Task: estimate the DFT (r2SCAN) result for ReB2-type WB2 [P63/mmc, No. 194] (spin-unpolarized).
Answer: computed band gap 0.00 eV

Q: What does DFT (r2SCAN) give for orthorhombic lithium hafnium tungsten nitride (Li2HfWN4) [Pmn21, No. 31]?
A: The density is 7.54 g/cm³ and the cohesive energy is 5.71 eV/atom.

Task: estimate the r2SCAN+rVV10 result for tetragonal Tl2ICl [I-4m2, No. 119].
Answer: net moment 0.00 μB/atom

Task: estimate the r2SCAN+rVV10 result for smirnite (Bi2O2(TeO3)) (remark: without LO-TO splitting).
Answer: top optical phonon 766 cm-1
Measurements on Bi2O2(TeO3) (Aem2) find a highest zone-centre phonon of 762 cm⁻¹ (nanostructure, 20 nm, Raman).

Task: estimate the DFT (r2SCAN) result for tetragonal intermetallic Fe3Ag3Au2 [P4/mmm, No. 123].
Answer: energy of formation 0.01 eV/atom

Task: estimate the DFT (r2SCAN) result for cubic barium mercury germanide (Ba2HgGe) [Fm-3m, No. 225].
Answer: density 6.62 g/cm³, cohesive energy 2.74 eV/atom and states at Fermi level 0.04 per eV per atom

Q: What does GW (G0W0 from r2SCAN) give for monoclinic LaCdGaTiO6 [Pc, No. 7] (start: r²SCAN)?
A: The computed band gap is 4.98 eV.

Q: What does the Boltzmann equation for a metal (on r2SCAN's electron-phonon coupling, with PBEsol's spin-orbit correction) give for hexagonal zirconium tantalum boride (Zr2TaB6) [P6/mmm, No. 191] (spin-orbit: if heavy)?
A: The phonon-limited resistivity at 300 K is 6.72 μΩ cm, the phonon-limited resistivity at 300 K along the best direction in r2SCAN, with any correction for spin-orbit coupling is 6.05 μΩ cm, the ratio of the highest to the lowest resistivity by direction in r2SCAN, with any correction for spin-orbit coupling is 1.43, the mean free path of electrons at 300 K in r2SCAN, with any correction for spin-orbit coupling is 17.2 nm, the Drude lifetime of the electrons at 300 K in r2SCAN, with any correction for spin-orbit coupling is 17.0 fs and the resistivity at 300 K of a square wire 8 nm wide in r2SCAN, with any correction for spin-orbit coupling is 17.1 μΩ cm.

Q: What does r2SCAN+rVV10 give for NiHg4As4P6 [F-43m]?
A: The bulk modulus is 78 GPa.

Task: estimate the DFT (r2SCAN) result for SrLaC4 [Imma].
Answer: energy of formation -0.21 eV/atom

Task: estimate the hybrid DFT (HSE06) result for keutschite (AgCu2AsS4).
Answer: net moment 0.00 μB/atom

Q: What does r2SCAN+rVV10 give for monoclinic Ba2Sr2AsPH2 [P21, No. 4]?
A: The energy of formation is -1.09 eV/atom.